Simulation summary

At the PBE0@PBE level, a two-dimensional crystal of ordered GeS0.5Se0.5 (space group P21/m, no. 11) (2L) shows an electron affinity of 3.07 eV.
At the r²SCAN level, the (010) surface of Cs2AuCuO2 (space group C2/m) (11.6 Å film) shows an electron affinity of 1.16 eV.
At the PBE+SOC level, ordered Ga0.5Al0.5P(010) surface (space group Pmc21, no. 26) (t_film = 20.2 Å) shows an electron affinity of 4.08 eV.
According to HSE06@PBE, the (11-20) surface of Cd2HgS2Se (space group P3m1) (6.4 Å film) has an electron affinity of 4.23 eV.
At the vdW-DF-cx level, a two-dimensional crystal of PbBrI (space group R3m, no. 160) (3L) (remark: doubtful) shows an electron affinity of 3.59 eV.
According to RPBE, KO4Br(001) surface (space group I41/a, no. 88) (t_film = 13.0 Å) has an electron affinity of 3.96 eV.
At the HSE06@PBE level, monoclinic HfO2(010) surface (space group P21/c, no. 14) (t_film = 7.7 Å) shows an electron affinity of 1.57 eV. In experiments on HfO2 (phase not stated), the electron affinity is 2.5 eV.
According to GGA-PBEsol, beta-TaNO(001) surface (space group P21/c, no. 14) (t_film = 5.2 Å) has an electron affinity of 4.69 eV.
At the GGA-PBEsol level, BGaAlSb3(11-20) surface (space group P3m1, no. 156) (t_film = 4.1 Å) shows an electron affinity of 3.88 eV.
At the rev-vdW-DF2 level, a two-dimensional crystal of ordered SnS0.5Se1.5 (space group Pm, no. 6) (2L) (remark: doubtful) shows an electron affinity of 5.73 eV.
At the r2SCAN+D3(BJ) level, a two-dimensional crystal of ordered WSe1.5Te0.5 (space group C2/m, no. 12) (1-layer slab) (remark: doubtful) shows an electron affinity of 3.38 eV.
At the PBE+D3(BJ) level, a two-dimensional crystal of InSe (space group R3m, no. 160) (3L) shows an electron affinity of 4.65 eV. Experimentally, InSe (layered, R3m) has an electron affinity of 4.45 eV (few layers).
At the GGA-PBEsol level, ordered Ge0.5Si0.5O2(010) surface (space group Cmmm, no. 65) (t_film = 15.3 Å) shows an electron affinity of 5.43 eV.
At the GGA-PBEsol level, ordered Sr0.5Ca0.5Te(110) surface (space group P4/mmm, no. 123) (t_film = 12.9 Å) shows an electron affinity of 2.93 eV.
At the DFT-LDA level, a two-dimensional crystal of MoW2Te6 shows an electron affinity of 3.81 eV.
According to GGA-PBE, the (11-20) surface of CdSnSb2 (space group R3m) (4.7 Å film) has an electron affinity of 4.21 eV.